Crystal; Space group; Method; Result; lab value
Ca1 P2 Zn2; P-3m1, trigonal; PBEsol; "D_calc 4.171 g/cc; mean distance to the closest neighbouring atom 2.506 angstrom; unit cell dimension a 3.987 angstrom; c 6.734 angstrom; ⟨dNN⟩ (Zn site, 7-fold coordination) 2.640 angstrom"; a = 4.038, c = 6.836 Å (diffraction)
Br3 I1 Li4; Pm-3m, cubic; PBEsol; "D_calc 3.818 g/cc; mean distance to the closest neighbouring atom 2.778 angstrom; unit cell dimension a 5.556 angstrom; average distance from Br to its 6 nearest neighbors 2.778 angstrom; average distance from I to its 6 nearest neighbors 2.778 angstrom"; -
SrPd2Ge2; I4/mmm; r2SCAN; "D_calc 7.422 g/cc; mean distance to the closest neighbouring atom 2.696 angstrom; unit cell dimension a 4.398 angstrom; c 10.31 angstrom; ⟨dNN⟩ (Sr site, 16-fold coordination) 3.387 angstrom"; a = 4.42, c = 10.104 Å (ThCr2Si2 type, X-ray powder diffraction)
Al3 Pb1; Pm-3m, cubic; PBEsol; "D_calc 5.784 g/cc; mean distance to the closest neighbouring atom 3.081 angstrom; unit cell dimension a 4.357 angstrom; average distance from Pb to its 12 nearest neighbors 3.081 angstrom; average distance from Al to its 12 nearest neighbors 3.081 angstrom"; -